First-principles data

1. tetragonal Pt5WZn4 (101) [P4/mmm], slab thickness = 11.0 Å: DFT (PBEsol) computed energy gap 0.0 eV
2. monoclinic Ag2GeIn2O6 (010) [C2/m], slab thickness = 9.5 Å: DFT-LDA computed E_g (direct) 0.408 eV
3. monoclinic BaMg4O14SrTi4 [Cm]: HSE06 hybrid DFT ρ 4.455 g/cm^3, average nearest-neighbor distance ⟨d_NN⟩ 1.961 angstrom, unit cell dimension a 5.820 angstrom, lattice parameter b 16.30 angstrom, unit-cell parameter c 5.796 angstrom, interaxial angle β in the conventional cell 90.15 °
4. PtBi2Se [R-3m], (11-20) surface, 7.9 Å film: HISS electron work function 4.4 eV
5. trigonal NiS6Ti3 [P-31c], Hf at the Ti position (Hf_Ti) (site 2 of 2), 1 out of 12: OFR2 substitution energy -0.3 eV
6. CuSbTe [Pnma]: SOGGA average volume per atom 27 Å^3/atom
7. SrMg5Zn2 [Immm], In substituting for Mg (10-fold site), 1 in 15: PET-OMat-S (machine-learned potential) substitution energy -0.4 eV
8. tetragonal Al4Cu2Fe [I4/mmm], Ga at the Al position (Ga_Al), 1 out of 20: rev-vdW-DF2 electronic DOS in a window of about ±0.4 eV centered on the Fermi energy 0.471 states/eV per atom
9. Mg2Ir3Zn6, (100) film, about 9 Å thick (on the ordered crystal's own axes), with Cd for the outermost Mg: r2SCAN meta-GGA electron work function 4.2 eV
10. monoclinic As2Ga6NP3 [Pm], Zn at the Ga position (Zn_Ga) (site 5 of 6), 1 out of 12: HSE06 hybrid DFT (remark: doubtful: it includes the strain energy of another functional's geometry) substitution energy 0.6 eV
11. hexagonal AuGeLa [P-6m2], Zn at the Ge position (Zn_Ge), 1 out of 12: DFT (PBEsol) electronic DOS in a window of about ±0.4 eV centered on the Fermi energy 0.634 states/eV per atom
12. trigonal Al4CN3Zr8 [P-3m1], Pb at the Al position (Pb_Al) (site 2 of 2), 1 out of 12: HSE06 hybrid DFT electronic DOS in a window of about ±0.4 eV centered on the Fermi energy 0.307 states/eV per atom
13. Y2RhPd [P4/mmm], Li substituting for Pd, 1 in 8: HSE06 hybrid DFT substitution energy 2.0 eV
14. Rb2Ti6O13 [C2/m], neutral O vacancy (site 6 of 7), 42-atom cell: GW (G₀W₀@r2SCAN) computed max. energy gap near E_F 2.345 eV, computed ε(lowest unoccupied) − ε(highest occupied) 2.106 eV
15. orthorhombic AgK2Sb [Cmcm]: SOGGA average volume per atom 33 Å^3/atom; vs lab value: AgK2Sb (C2221): volume = 33.97 Å³/atom (diffraction)
16. PdNF [P-1], neutral Pd vacancy, 36-atom cell, from the pure elements: HSE06 hybrid DFT (remark: doubtful: it includes the strain energy of another functional's geometry) defect formation enthalpy ΔH_f 0.4 eV
17. TaRu3Si2 [P4/mmm]: DFT-LDA (remark: doubtful: the average over energy may be far from the value at the Fermi level itself, and can even change the other way) electronic DOS in a window of about ±0.4 eV centered on the Fermi energy 0.545 states/eV per atom
18. BeZn2CdSeTe3 [Cm]: PET-OMAD-S (machine-learned potential) polycrystalline shear wave velocity 1.993 km s⁻¹, θ_D from the mean sound velocity 222.6 K
19. tetragonal LiO2RbZn [I-4m2]: RS-DDH computed max. energy gap near E_F 5.126 eV, computed ε(lowest unoccupied) − ε(highest occupied) 5.126 eV
20. pyrite-type N2Sn: DFT (PBEsol) average volume per atom 11 Å^3/atom
21. monoclinic AlAs4Ca4Ga3O4 [Cm]: r2SCAN meta-GGA hole effective mass (harmonic mean over directions) 0.250 m_0, mixing enthalpy with respect to P63mc CaAlAsO and P63mc CaGaAsO 0.859 meV per atom
22. orthorhombic InPd3Sn2 [Cmcm]: HISS electronic DOS in a window of about ±0.4 eV centered on the Fermi energy 0.375 states/eV per atom
23. Sr2Rh2GeSi [P4mm], neutral Sr vacancy (next to 4 Rh and 4 Si), 24-atom cell: vdW-DF3-opt2 electronic DOS in a window of about ±0.4 eV centered on the Fermi energy 0.554 states/eV per atom
24. monoclinic Cu6Ni5Rh (001) [P2/m], slab thickness = 18.4 Å: HSE06 hybrid DFT electronic DOS in a window of about ±0.2 eV centered on the Fermi energy 0.202 states/eV per atom